Simulation summary

Q: What does HSE06+D3(BJ) give for gray As in R-3m, rhombohedral (uniaxial strain ε = +3% along [11-20])?
A: The cell volume per atom is 20 Å³/atom.
Experiment gives unstrained As (R-3m) a volume of 21.30 Å³/atom (4 K, diffraction).

Q: What does PET-OMAD-S (machine-learned potential) give for Sc2Ni2S7 in Fd-3m, cubic?
A: The cell volume per atom is 17 Å³/atom.

Q: What does r2SCAN give for Mg2Pb2P3As in C2, monoclinic?
A: The cell volume per atom is 27 Å³/atom.

Q: What does SevenNet-l3i5 (machine-learned potential) give for Sr2Ni6Sn in C2/m, monoclinic (uniaxial strain ε = -1% along [100])?
A: The cell volume per atom is 17 Å³/atom.

Q: What does OFR2 give for AgScSe2 in P42/m?
A: The cell volume per atom is 30 Å³/atom.

Q: What does rVV10 give for C26H12F6N2S4 in P-1, triclinic?
A: The cell volume per atom is 11 Å³/atom.
Experimentally, it has a volume of 11.30 Å³/atom (296 K, diffraction).

Q: What does r2SCAN give for UNi4Al in F-43m, cubic?
A: The cell volume per atom is 13 Å³/atom.

Q: What does SevenNet-l3i5 (machine-learned potential) give for Cs2NiRhS4 in P2/c?
A: The cell volume per atom is 23 Å³/atom.

Q: What does PET-MAD-S 1.6 (machine-learned potential) give for CaAs in P63/mmc, hexagonal (wurtzite starting geometry)?
A: The cell volume per atom is 33 Å³/atom.
Experimentally, CaAs (P-62m) has a volume of 26.39 Å³/atom (diffraction).

Task: estimate the EAM (force field) result for Pd5Ag in C2/m, monoclinic (ε_biax = +2% in the (001) plane).
Answer: cell volume per atom 15 Å³/atom

Task: estimate the PBEsol result for Mg2CoSn in P63/mmc, hexagonal (ε_biax = +0.5% in the (0001) plane).
Answer: cell volume per atom 18 Å³/atom

Task: estimate the r2SCAN result for Au3Ag4 in Immm, orthorhombic.
Answer: cell volume per atom 17 Å³/atom